DFT results

PtS2 (space group Fd-3m, #227), S_Pt⁰, 24 atoms per supercell by TPSS (remark: doubtful) -> calculated largest eigenvalue gap in the neighborhood of the Fermi level 0.550 eV; vs experimental value: undoped PtS2 (P-3m1): band gap 0.7 eV (powder, quoted from Hulliger)
scheelite-type CaMoO4 (space group I41/a) by r²SCAN+rVV10 -> calculated largest eigenvalue gap in the neighborhood of the Fermi level 3.779 eV, calculated E_gap (HOMO-LUMO) 3.779 eV; vs experimental value: band gap 3.87 eV (powder, optical band gap)
TaGeSb (space group P4/nmm, #129), (100) facet, 9.3 Å thick layer by hybrid DFT (HSE06) (remark: doubtful: it includes the strain energy of another functional's geometry) -> specific surface energy 1.66 J m⁻²
YbCoNiSi2 (space group F222) by hybrid DFT (HSE06) (remark: doubtful: it includes the strain energy of another functional's geometry) -> formation energy referenced to the I4/mmm phases of YbNi2Si2 and YbCo2Si2 -27.08 meV/atom
BiB2O4F (space group P32), Zn substituting for B (next to 1 F and 3 O), 1 in 6 by hybrid DFT (HSE06) -> cell parameter a 6.840 Å, lattice parameter c 6.734 Å, average bond length at the dopant site (4 nearest neighbors) 1.929 Å, change in cell volume per atom 6.635 %
Ti10Ga6C (space group P-31m), Ge substituting for Ga, 1 in 18 by DFT (r2SCAN) -> DOS within ~0.4 eV of E_F 0.835 states/eV per atom
Ag6AsPO6 (space group R3, #146) by DFT (PBEsol) -> hole effective mass (harmonic mean over directions) 0.918 m0, formation energy referenced to the R3c phases of Ag3AsO3 and Ag3PO3 6.001 meV/atom
Hf4Ru7Ge6 (space group Im-3m), Nb substituting for Hf, 1 in 8 by rev-vdW-DF2 -> DOS within ~0.4 eV of E_F 0.562 states/eV per atom